DFT results

trilithium tantalate (space group #6) by SCAN+rVV10 (remark: doubtful: the cell isn't fully relaxed) => calculated band gap 1.41 eV; vs observed: Li3TaO4 (alloy, Fm-3m): band gap 4.65 eV
SrTiV2O8 (space group P-3m1), +3.6% biaxial strain in the (11-20) plane by r2SCAN => energy relative to the unstrained cell 13.98 meV/atom, mean in-plane stress, positive in tension 4.344 GPa
AlNi2PtSc4 (space group #166), biaxially strained by -1.5% in the (0001) plane by HSE12s => calculated band gap 0.00 eV
PtRuTa2 (space group #65), +1.6% axial strain along [001] at fixed cross-section by MACE-MPA-0 (machine-learned potential) (remark: doubtful) => energy relative to the unstrained cell 4.021 meV/atom, uniaxial stress, positive in tension 4.927 GPa
Fe5NbHf4 (space group #123), spin-restricted by PBEsol => density of states within about 0.4 eV of the Fermi level 0.818 states/eV per atom, energy relative to the ferromagnetic start 8.76 meV per Fe atom
NbTaTe4 (space group #160) by r2SCAN+D3(BJ) => density of states within about 0.2 eV of the Fermi level 0.702 states/eV per atom, shear modulus (Hill average) 27.48 GPa, Young's modulus (Hill average) 66.43 GPa, elastic constant C11 117.3 GPa, elastic constant C12 29.21 GPa, elastic constant C13 14.28 GPa
BeCd5S3Te3 (space group #8) by PBEsol => calculated band gap 0.76 eV
KMg4As3 (space group R-3m) by MACE-MPA-0 (machine-learned potential) => shear modulus (Hill average) 17.04 GPa, Young's modulus (Hill average) 43.56 GPa, elastic constant C11 74.27 GPa, elastic constant C12 37.41 GPa, elastic constant C13 15.00 GPa, elastic constant C33 38.23 GPa
W4S3Se5 (space group #6), biaxially strained by +0.8% in the (001) plane by r2SCAN+D3(BJ) => mean electron effective mass 0.46 m_e
AlIn7P8 (space group #25) by PET-MAD-S 1.6 (machine-learned potential) => lowest optical phonon at the zone centre (negative if imaginary) -30.61 cm⁻¹
cubic scandium dodecaboride by LDA => density of states within about 0.4 eV of the Fermi level 0.079 states/eV per atom
In2Os2LaB (space group #123) by r2SCAN => formation energy -0.29 eV/atom
chalcopyrite AgGaS2 (space group I-42d), -1.6% biaxial strain in the (110) plane by r2SCAN (remark: doubtful: two programs disagree under PBEsol) => energy relative to the unstrained cell 3.805 meV/atom
Mg4ZnTe5 (space group R3m) by r2SCAN => formation energy -0.95 eV/atom
NbGeSi2O8 (space group #6) by MACE-MPA-0 (machine-learned potential) => shear modulus (Hill average) 139.4 GPa, Young's modulus (Hill average) 348.2 GPa, Poisson's ratio (Hill average) 0.249, longitudinal speed of sound in a polycrystal 9.079 km/s, transverse speed of sound in a polycrystal 5.247 km/s, elastic Debye temperature 817.1 K
Co12LaB6 (space group #166) by r2SCAN (remark: doubtful) => bulk modulus 213 GPa
CaSbAsO6 (space group P312) by PBEsol => lowest optical phonon at the zone centre (negative if imaginary) 155.4 cm⁻¹, mean electronic relative permittivity 3.637, long-wavelength refractive index (mean over directions) 1.907, birefringence (extraordinary less ordinary index) -0.201
hexagonal-diamond germanium by r2SCAN => density 5.286 g/cm³, mean distance to the nearest neighbour 2.452 Å, lattice constant a 3.995 Å, lattice constant c 6.601 Å, mean distance from the Ge site to its 4 nearest neighbours 2.456 Å; vs observed: Ge (P63/mmc): a = 3.986, c = 6.577 Å (nanostructure, synchrotron X-ray diffraction); Ge (diamond, Fd-3m): density 5.32 g/cm³ (298 K)
Ga6N2P3As (space group #156) by PET-OMAD-S (machine-learned potential) => formation energy -0.24 eV/atom
Cu4MgCaSr2P4 (space group #12) by r2SCAN => lattice constant a 17.36 Å, lattice constant b 4.037 Å, lattice constant c 6.983 Å, density 4.572 g/cm³, mean distance to the nearest neighbour 2.547 Å, β of the conventional cell 113.5 °
RuZrSi (space group #62) by r2SCAN => volume 16.1 Å³/atom; vs observed: RuZrSi (P-62m): volume 15.78 Å³/atom (diffraction)
Ni2Pt2CoMn (space group #10) by PBEsol => lattice constant a 4.409 Å, lattice constant b 2.667 Å, lattice constant c 6.348 Å, density 13.83 g/cm³, mean distance to the nearest neighbour 2.551 Å, β of the conventional cell 92.06 °
Sn5Te7 (space group #164) by mBEEF (remark: doubtful: it includes the strain energy of another functional's geometry) => formation energy -0.18 eV/atom
rorisite (CaFCl) (space group P4/nmm), -2.4% biaxial strain in the (001) plane by PBEsol => lowest optical phonon at the zone centre (negative if imaginary) 142.2 cm⁻¹